DFT results

At the HSE06 hybrid DFT level, BaAg₂SiO₃Se (space group No. 35) shows a calculated minimum direct band gap of 1.659 eV and an orientationally averaged effective hole mass (harmonic average) of 1.135 m0. According to DFT (PBEsol), Cs₄TaSb₃N₈ (space group No. 81) has a cell volume per atom of 20 Å³/atom. According to r2SCAN+D3(BJ), C₂₄H₁₂Cl₄N₄O₂S₈ (space group No. 2) (at a pressure of 3 GPa) has a cell parameter a of 3.503 Å, a lattice parameter b of 11.46 Å, a cell parameter along the c axis of 15.40 Å, a crystal density of 2.168 g/cm³, an average distance from each atom to its closest neighbor of 1.302 Å and a minimum first-shell coordination distance d_min of S of 1.708 Å. Experimentally, C24H12Cl4N4O2S8 (P-1) has a = 3.757, b = 12.243, c = 15.804 Å (293.1 K, X-ray diffraction, on the paper's own axes). At the DFT (PBEsol) level, GdZrSb (space group No. 139) shows a cell parameter a of 4.236 Å, a cell parameter along the c axis of 16.63 Å, a crystal density of 8.238 g/cm³, an average distance from each atom to its closest neighbor of 3.041 Å, a minimum first-shell coordination distance d_min of Sb of 3.029 Å and a first-shell Sb bond distance (max.) of 3.194 Å. Experiment gives GdZrSb (I4/mmm) a = 4.261 Å (powder X-ray diffraction). At the SevenNet-l3i5 (machine-learned potential) level, Mn₃Sn₂S₂ (space group No. 166) shows an elastic modulus C44 of 21.71 GPa, a Hill-averaged Poisson ratio of 0.370, a longitudinal acoustic velocity (polycrystalline average) of 4.560 km/s, a shear sound speed (polycrystalline) of 2.071 km/s and a ΘD (elastic) of 271.2 K. At the MS-B86bl level, CaMgPH (space group No. 186) shows a calculated band gap of 1.7 eV. According to HSE06 hybrid DFT, ordered Sn₀.₂₅Si₀.₇₅Te₂ (space group No. 5) has an average distance from the Te site to its 2 nearest neighbors of 2.580 Å. According to SevenNet-l3i5 (machine-learned potential), TaTi₃V₆W₂ (space group No. 166) (R3̄m ordering, 50% unlike pairs) has an incompressibility of 197 GPa. At the DFT-LDA level, Mn₂GeBr₆ (space group No. 12) shows a magnetization M of 1.1 Bohr magnetons per atom. According to N12-SX, ZrTiPd2Si2 (space group P-4m2) (P-4m2 order with 33% unlike pairs) has a calculated band gap of 0.0 eV. According to r2SCAN meta-GGA, MgZn3S3Te (space group P3m1) has a formation energy of -1.0 eV per atom. At the DFT-LDA level, MnCo₂Ga₃ (space group No. 123) shows a magnetization M of 0.4 Bohr magnetons per atom. At the r2SCAN meta-GGA level, SrAg₄Zn (space group No. 187) shows a cell volume per atom of 21 Å³/atom. At the r2SCAN+D3(BJ) level, chalcopyrite CuInS₂ (space group No. 122) (remark: doubtful: it includes the strain energy of another functional's geometry) shows a formation energy of -0.7 eV per atom. Experiment gives it a formation enthalpy of -222 kJ/mol (give or take 0.034, from 902 to 1,110 K, by Knudsen-cell mass spectrometry). At the DFT (PBEsol) level, Ba₂Mo₂PO₅ (space group No. 123) shows a D(E) averaged from about 0.2 eV below to about 0.2 eV above EF of 0.253 states/eV per atom, a Hill shear modulus of 88.24 GPa, a polycrystalline Young's modulus (Hill) of 225.4 GPa, an elastic modulus C11 of 295.4 GPa, an elastic modulus C12 of 147.4 GPa and an elastic modulus C13 of 71.24 GPa. According to GW (G0W0@HSE06), CuNCO (space group No. 11) (under biaxial strain of -1.5% in the (001) plane) has a calculated band gap of 5.0 eV.